When orthorhombic BaCu2Te2 [No. 70] is calculated with r²SCAN+rVV10, the gap slope with pressure is -21.0 meV/GPa, the calculated gap slope with log volume is 1.10 eV, the calculated least direct gap slope with log volume is 1.10 eV and the hydrostatic bulk modulus is 52.4 GPa.

We ran r²SCAN+U on tetragonal AsCrCuO6 [No. 102] and found that its gap slope with pressure is 14.0 meV/GPa, its calculated gap slope with log volume is -3.18 eV, its calculated least direct gap slope with log volume is -3.01 eV, its log moment slope with log volume is 0.83 and its hydrostatic bulk modulus is 227 GPa.

We ran r²SCAN+U on monoclinic F4NaV [No. 14] and found that its gap slope with pressure is 12.5 meV/GPa, its calculated gap slope with log volume is -0.57 eV, its calculated least direct gap slope with log volume is -0.61 eV, its log moment slope with log volume is 0.02 and its hydrostatic bulk modulus is 45.3 GPa.

We ran r2SCAN meta-GGA on tetragonal O6Sr2TiZr [No. 99] and found that its gap slope with pressure is 11.3 meV/GPa, its calculated gap slope with log volume is -1.73 eV, its calculated least direct gap slope with log volume is 0.01 eV and its hydrostatic bulk modulus is 153 GPa.

We ran r²SCAN+rVV10 on trigonal CaMg2Sb2 [No. 164] and found that its gap slope with pressure is -35.2 meV/GPa, its calculated gap slope with log volume is 1.56 eV, its calculated least direct gap slope with log volume is -1.32 eV and its hydrostatic bulk modulus is 44.4 GPa.

When monoclinic C4H4MnN8O2 [No. 14] is calculated with r²SCAN+rVV10, the gap slope with pressure is 29.0 meV/GPa, the calculated gap slope with log volume is -0.65 eV, the calculated least direct gap slope with log volume is -0.77 eV, the log moment slope with log volume is 0.06 and the hydrostatic bulk modulus is 22.4 GPa.

When GaF3 [Cmcm] is calculated with r2SCAN meta-GGA, the gap slope with pressure is 141 meV/GPa, the calculated gap slope with log volume is -6.55 eV, the calculated least direct gap slope with log volume is -6.64 eV and the hydrostatic bulk modulus is 46.4 GPa. When GaF3 (R-3c) is measured, the bulk modulus is 28 GPa (powder, angle-dispersive X-ray diffraction up to 10 GPa).

We ran r²SCAN+rVV10 on triclinic C20H16MnN6O10 [No. 2] and found that its gap slope with pressure is -131 meV/GPa, its calculated gap slope with log volume is 2.10 eV, its calculated least direct gap slope with log volume is 2.19 eV, its log moment slope with log volume is 0.00 and its hydrostatic bulk modulus is 16.1 GPa.

We ran r²SCAN+rVV10 on triclinic C10H10N2O3 [No. 2] and found that its gap slope with pressure is -113 meV/GPa, its calculated gap slope with log volume is 1.99 eV, its calculated least direct gap slope with log volume is 1.74 eV and its hydrostatic bulk modulus is 17.7 GPa.

When monoclinic As3CuO8 [No. 12] is calculated with r2SCAN meta-GGA, the gap slope with pressure is -125 meV/GPa, the calculated gap slope with log volume is 2.64 eV, the calculated least direct gap slope with log volume is 2.78 eV and the hydrostatic bulk modulus is 21.0 GPa.

We ran r2SCAN meta-GGA on Li4Al3Ge3O12Br [P-43n] and found that its gap slope with pressure is 85.0 meV/GPa, its calculated gap slope with log volume is -4.73 eV, its calculated least direct gap slope with log volume is -4.81 eV and its hydrostatic bulk modulus is 55.7 GPa.

We ran r2SCAN meta-GGA on tetragonal calcium disulfide [No. 140] and found that its gap slope with pressure is -9.7 meV/GPa, its calculated gap slope with log volume is 0.58 eV, its calculated least direct gap slope with log volume is 0.56 eV and its hydrostatic bulk modulus is 59.6 GPa.

When orthorhombic Al2Ba3P4 [No. 62] is calculated with r²SCAN+rVV10, the gap slope with pressure is -20.0 meV/GPa, the calculated gap slope with log volume is 0.94 eV, the calculated least direct gap slope with log volume is 0.75 eV and the hydrostatic bulk modulus is 47.2 GPa.

We ran r²SCAN+rVV10 on KPbPS4 [Pnma] and found that its gap slope with pressure is -62.9 meV/GPa, its calculated gap slope with log volume is 1.47 eV, its calculated least direct gap slope with log volume is 1.43 eV and its hydrostatic bulk modulus is 23.3 GPa.

We ran r2SCAN meta-GGA on LaMgON [Pca21] and found that its gap slope with pressure is -24.1 meV/GPa, its calculated gap slope with log volume is 2.28 eV, its calculated least direct gap slope with log volume is 2.44 eV and its hydrostatic bulk modulus is 94.3 GPa.

We ran r2SCAN meta-GGA on monoclinic Al2BiGaO6 [No. 15] and found that its gap slope with pressure is 14.3 meV/GPa, its calculated gap slope with log volume is -1.82 eV and its hydrostatic bulk modulus is 127 GPa.

We ran r²SCAN+rVV10 on PtS2 [R-3m] and found that its gap slope with pressure is -160 meV/GPa, its calculated gap slope with log volume is 4.54 eV, its calculated least direct gap slope with log volume is 3.02 eV and its hydrostatic bulk modulus is 28.4 GPa.

When NiNb2O6 [C2/m] is calculated with r²SCAN+U, the gap slope with pressure is -13.3 meV/GPa, the calculated gap slope with log volume is 2.41 eV, the calculated least direct gap slope with log volume is 1.19 eV, the log moment slope with log volume is 0.09 and the hydrostatic bulk modulus is 180 GPa.

We ran r2SCAN meta-GGA on hexagonal Br7Cu7P12S9 [No. 186] and found that its gap slope with pressure is 5.4 meV/GPa, its calculated gap slope with log volume is -0.13 eV and its hydrostatic bulk modulus is 23.8 GPa.

When Gd3ONSe2 [C2/m] is calculated with r2SCAN meta-GGA, the gap slope with pressure is -26.8 meV/GPa, the calculated gap slope with log volume is 1.85 eV, the calculated least direct gap slope with log volume is 2.01 eV, the log moment slope with log volume is 0.02 and the hydrostatic bulk modulus is 69.1 GPa.

When monoclinic C10H8O8Zn [No. 15] is calculated with r²SCAN+rVV10, the gap slope with pressure is -56.4 meV/GPa, the calculated gap slope with log volume is 1.25 eV, the calculated least direct gap slope with log volume is 1.02 eV and the hydrostatic bulk modulus is 22.1 GPa.

We ran r²SCAN+rVV10 on hexagonal Ba2Bi2OZn2 [No. 194] and found that its gap slope with pressure is 63.4 meV/GPa, its calculated gap slope with log volume is -2.97 eV, its calculated least direct gap slope with log volume is -2.97 eV and its hydrostatic bulk modulus is 46.9 GPa.

We ran r2SCAN meta-GGA on triclinic B7Ca9F2Li5O21 [No. 1] and found that its gap slope with pressure is 61.1 meV/GPa, its calculated gap slope with log volume is -5.36 eV, its calculated least direct gap slope with log volume is -5.36 eV and its hydrostatic bulk modulus is 87.7 GPa.

We ran r2SCAN meta-GGA on SrCaNF [R3m] and found that its gap slope with pressure is 54.9 meV/GPa, its calculated gap slope with log volume is -3.44 eV, its calculated least direct gap slope with log volume is -3.61 eV and its hydrostatic bulk modulus is 62.7 GPa.